First-principles data

MACE-MPA-0 (machine-learned potential) run on tetragonal Hf4Mn (I4/m, No. 87), neutral antisite hafnium on the manganese sublattice (HfMn), in the hafnium-rich limit, using a cell of 25 atoms (remark: doubtful) finished: defect formation energy = 1.5 eV
HSE06 run on rhombohedral CoAuSn6 (R-3, No. 148), aluminum-for-cobalt substitution (AlCo), substituted fraction x = 1/4 (remark: doubtful) finished: energy of substitution = 0.2 eV
r2SCAN run on tetragonal CuIn5S4Se4 (P-42m, No. 111), neutral antisite sulfur on the selenium sublattice (SSe), supercell size: 28 atoms, reference: pure elements finished: defect formation energy = -0.1 eV
rVV10 run on monoclinic Ge2Sb4STe7 (Pm, No. 6), nanosheet, 1-layer-thick film (remark: doubtful) finished: ionization energy = 5.7 eV
WC run on tetragonal Fe2PdB2 (P4/mbm, No. 127) (remark: doubtful: it includes the strain energy of another functional's geometry) finished: E_form = -0.1 eV/atom
r2SCAN+rVV10 run on Sc2BiSbTe6 (Pm) finished: hole effective mass (harmonic mean over directions) = 0.591 mₑ
PBEsol run on tetragonal AgCu3 (110) surface (P4/mmm, No. 123), 7.6 Å thick finished: surface energy γ = 1.5 J/m²
r2SCAN run on wolframite-type nickel(II) molybdate (P2/c, No. 13), aluminum-for-nickel substitution (AlNi), substituted fraction x = 1/4 (remark: not the ground state) finished: net spin magnetisation per cell = 5 μB, maximum local spin moment = 1.580 μB
PBEsol run on hexagonal Ti2Nb2GaC3 (P6_3/mmc, No. 194), zirconium-for-titanium substitution (ZrTi), 25% Zr-doped finished: mean density of states in a window of roughly ±0.4 eV centred on E_F = 0.449 states/eV per atom
vdW-DF2 run on monoclinic indium pyrosilicate (C2/m, No. 12), selenium-for-indium substitution (SeIn), substituted fraction x = 1/6 (remark: doubtful: it includes the strain energy of another functional's geometry) finished: energy of substitution = 5.0 eV
HSE06 run on MgLa7 (Fm-3m), neutral La-on-Mg antisite, 32-atom cell, Mg-rich (remark: doubtful: it includes the strain energy of another functional's geometry) finished: defect formation energy = 0.4 eV
PBEsol run on orthorhombic LaPtAuAl5 (Imm2, No. 44) finished: mean density of states in a window of roughly ±0.2 eV centred on E_F = 0.311 states/eV per atom
PET-OMAD-S (machine-learned potential) run on Sc2In3N5 (R3m), (11-20) surface, 5.2 Å film finished: surface energy γ = 1.5 J/m²
PBEsol run on zircon-type yttrium vanadate, iridium-for-vanadium substitution (Ir_V), 16.7% Ir-doped finished: calculated ε(lowest unoccupied) − ε(highest occupied) = 0.455 eV
r2SCAN+D3(BJ)-ATM run on β-divanadium pentoxide finished: calculated largest E_g near the Fermi energy = 1.803 eV, calculated ε(lowest unoccupied) − ε(highest occupied) = 1.803 eV; vs experiment: V2O5 (Pmmn): optical gap = 2.31 eV (powder, diffuse reflectance)
PBEsol run on trigonal Ba3ScNb2O9 (P-3m1, No. 164), neutral vacancy on the oxygen sublattice (VO) (next to 1 Nb and 1 Sc), calculated in a cell of 30 atoms finished: mean density of states in a window of roughly ±0.4 eV centred on E_F = 0.296 states/eV per atom
PBEsol run on rhombohedral BaAuZnIn (11-20) surface (R3m, No. 160), 6.8 Å thick finished: vacuum work function = 2.9 eV
r2SCAN+D3(BJ) run on monoclinic Zr2Ti2Te3Se4S (Pm, No. 6) finished: cell volume per atom = 25 Å³/atom
HSE06 run on In2GaAl4As7 (R3m), neutral Ga interstitial, 42-atom cell, from the pure elements (remark: doubtful: it includes the strain energy of another functional's geometry) finished: defect formation energy = 3.4 eV
LDA run on cubic MgZrCo2 (110) surface (Fm-3m, No. 225), 8.6 Å thick (remark: doubtful: it includes the strain energy of another functional's geometry) finished: surface energy γ = 2.0 J/m²
HISS run on monoclinic Zr15C10N2O3 (Cm, No. 8), dopants close together finished: mean density of states in a window of roughly ±0.4 eV centred on E_F = 0.218 states/eV per atom
PET-OMAD-S (machine-learned potential) run on Au2InSn (Pmmn) finished: cell volume per atom = 22 Å³/atom
MS0 run on Fr2ScInCl6 (Fm-3m), (110) surface, 15.4 Å film finished: calculated smallest valence-to-conduction band gap at the same k-point = 3.506 eV
r2SCAN run on monoclinic ordered Mo0.5W1.5S3 (Pm, No. 6) finished: mean density of states in a window of roughly ±0.4 eV centred on E_F = 0.327 states/eV per atom, energy relative to the composition-weighted average of Mo2S3 and W2S3 in their P21/m forms = -11.17 meV per atom